Computed values

| Formula | Space group | Case | Method | Result | experiment |
|---|---|---|---|---|---|
| CoAl₄ | I4/m | - | LDA | atomic volume 13.4 Å^3/atom | - |
| Sr₂NH | R-3m | +2.4% [11-20] uniaxial strain | PBEsol | polycrystalline shear modulus in the Voigt-Reuss-Hill approximation 30.88 GPa; Young's modulus E in the Hill approximation 74.42 GPa; E_strain 3.168 meV/atom; uniaxial normal stress (compression negative) 2.237 GPa; VRH Poisson's ratio 0.205 | - |
| fluorite-type LaH2 | Fm-3m | - | r²SCAN | bulk resistivity at room temperature 21.7 uOhm cm | resistivity = 30 μΩ cm (295 K) |
| HfSiC₂ | P-4m2 | - | r²SCAN | atomic volume 13.0 Å^3/atom | - |
| wolframite InTaO₄ | P2/c | - | PET-OMAD-S (machine-learned potential) | incompressibility 175 GPa | bulk modulus = 179 GPa (wolframite) |
| rhombohedral Al₄C₃ | - | ε_biax = -0.5% in the (0001) plane | PBEsol on HSE06 bands+SOC | direction-averaged μe at 300 K 285.6 cm²/(V s); μn (∥ strain plane, avg., 300 K) 345.3 cm²/(V s); mobility of electrons along the normal to the strained plane at T = 300 K 166.3 cm²/(V s); hole mobility at 300 K averaged over x, y and z 22.92 cm²/(V s); ⟨μh⟩ in the strained plane (300 K) 29.04 cm²/(V s); hole mobility μ⊥ at 300 K (perpendicular to the strain plane) 10.69 cm²/(V s) | - |
| BeTe | F-43m | - | PBEsol | atomic volume 22.1 Å^3/atom | - |
| TiNbTaAl5 | P4/mmm | - | PBEsol | atomic volume 16.0 Å^3/atom | - |